tetragonal ordered HgTe$_{0.5}$Se$_{0.5}$ (space group P$\bar{4}$m2, No. 115) by PET-OMAD-S (machine-learned potential) → cell volume per atom 32 Å³ per atom
orthorhombic IrNiSi$_{2}$ (space group Pmm2, No. 25) by PBEsol → cell volume per atom 12 Å³ per atom
L10 PtFe by MACE-MPA-0 (machine-learned potential) → cell volume per atom 14 Å³ per atom [observed: volume = 13.70 Å³/atom (diffraction)]
tetragonal Ba$_{2}$CaPbZr$_{4}$O$_{12}$ (space group I4/mmm, No. 139) by LDA → cell volume per atom 14 Å³ per atom
tetragonal HfO$_{2}$ by r2SCAN → cell volume per atom 11 Å³ per atom [observed: HfO2 (P21/c): volume = 11.53 Å³/atom (diffraction)]
monoclinic ordered Hf$_{0.5}$Zr$_{0.5}$O$_{2}$ (space group Pc, No. 7) by PBE → cell volume per atom 12 Å³ per atom
monoclinic InGa$_{4}$PSb$_{4}$ (space group Cm, No. 8) by PBEsol → cell volume per atom 28 Å³ per atom
Bi-I by PET-MAD-S 1.6 (machine-learned potential) → cell volume per atom 37 Å³ per atom [observed: volume = 35.38 Å³/atom (diffraction)]
rhombohedral NaLiSr$_{6}$Ir$_{2}$O$_{12}$ (space group R32, No. 155) by PBEsol → cell volume per atom 14 Å³ per atom
LiZnSb (space group F-43m) by PET-MAD-S 1.6 (machine-learned potential) → cell volume per atom 21 Å³ per atom
BiSb3S3Te3 (space group Cm) by r2SCAN+D3(BJ) → cell volume per atom 29 Å³ per atom
Zn3SiGe2N6 (space group C2/m) by PBEsol → cell volume per atom 9 Å³ per atom
CsCl-type TaW by PBE → cell volume per atom 17 Å³ per atom
cubic ordered PbSe$_{0.25}$S$_{0.75}$ (space group Pm$\bar{3}$m, No. 221) by PBEsol → cell volume per atom 26 Å³ per atom
trigonal HfSiC$_{2}$ (space group P3m1, No. 156) by LDA → cell volume per atom 13 Å³ per atom
trigonal HfTa$_{2}$C$_{3}$ (space group P$\bar{3}$m1, No. 164) by PET-OMat-S (machine-learned potential) → cell volume per atom 12 Å³ per atom
chalcopyrite AgAlTe$_{2}$ by PW91 → cell volume per atom 32 Å³ per atom [observed: volume = 29.31 Å³/atom (diffraction)]
monoclinic CaV$_{2}$O$_{6}$ (space group C2/m, No. 12) by PET-OMat-S (machine-learned potential) → cell volume per atom 16 Å³ per atom
Ti2SiGeO8 (space group Immm) by r2SCAN → cell volume per atom 9 Å³ per atom
Al1 Bi1 Cu6 (space group P-6m2, #187) by PBEsol → cell volume per atom 14 Å³ per atom
antifluorite Mg$_{2}$Si by PBEsol → cell volume per atom 21 Å³ per atom [observed: volume = 21.34 Å³/atom (diffraction)]
cubic ordered Sn$_{0.5}$Ge$_{0.5}$ (space group F$\bar{4}$3m, No. 216) by r2SCAN → cell volume per atom 29 Å³ per atom
monoclinic ordered Sn$_{0.5}$Si$_{0.5}$O$_{2}$ (space group C2, No. 5) by PBE → cell volume per atom 19 Å³ per atom
monoclinic Al$_{7}$P$_{3}$Sb$_{4}$ (space group C2, No. 5) by PBE → cell volume per atom 26 Å³ per atom